TiVB2 [Amm2], 1 + 1 superlattice
functional: DFT-r2SCAN
mean atomic volume: 10 Å³/atom

Cd2K2TlRbO4 [P4mm], periodic 2/2 multilayer
functional: DFT-r2SCAN
mean atomic volume: 22 Å³/atom

PbPt4Y2Ge [P-3m1], periodic 1/1 multilayer
functional: DFT-PBEsol
mean atomic volume: 19 Å³/atom

Co4FeNb [F-43m]
functional: DFT-PBEsol
mean atomic volume: 12 Å³/atom

GaAlAg2O4 [P-3m1], periodic 1/1 multilayer
functional: DFT-PBEsol
mean atomic volume: 11 Å³/atom

Pt6Sr2BC [P4mm], periodic 2/2 multilayer
functional: PET-OMAD-S (machine-learned potential)
mean atomic volume: 16 Å³/atom

Co2Fe2SrBaP4 [C222], periodic 1/1 multilayer
functional: DFT-HSE06
mean atomic volume: 17 Å³/atom

AgCuC4N6 [C2/m], periodic 1/1 multilayer
functional: r2SCAN+D3(BJ)
remark: doubtful: two programs disagree under rev-vdW-DF2
mean atomic volume: 13 Å³/atom

Rh2MoTa [P4/mmm], periodic 3/3 multilayer
functional: DFT-PBEsol
mean atomic volume: 15 Å³/atom

MgMnW2O8 [P-1], 2 + 2 superlattice
functional: DFT-HSE06
remark: not the ground state
mean atomic volume: 11 Å³/atom

GaAu3Te2Se2 [Cm], periodic 2/2 multilayer
functional: PET-OMat-S (machine-learned potential)
mean atomic volume: 28 Å³/atom

Ba2FeRuO6 [Fm-3m]
functional: DFT-HSE06
mean atomic volume: 13 Å³/atom

YbKSe2 [P6_3/mmc]
functional: DFT-PBEsol
mean atomic volume: 27 Å³/atom
expt.: YbKSe2 (R-3m): volume = 27.68 Å³/atom (293 K, diffraction)

Cu2PbO3 [Pmmn]
functional: DFT-r2SCAN
mean atomic volume: 15 Å³/atom

Ru3WTi4 [P4/mmm]
functional: OFR2
mean atomic volume: 15 Å³/atom

D022 Al3Nb
functional: MS-PBEl
mean atomic volume: 16 Å³/atom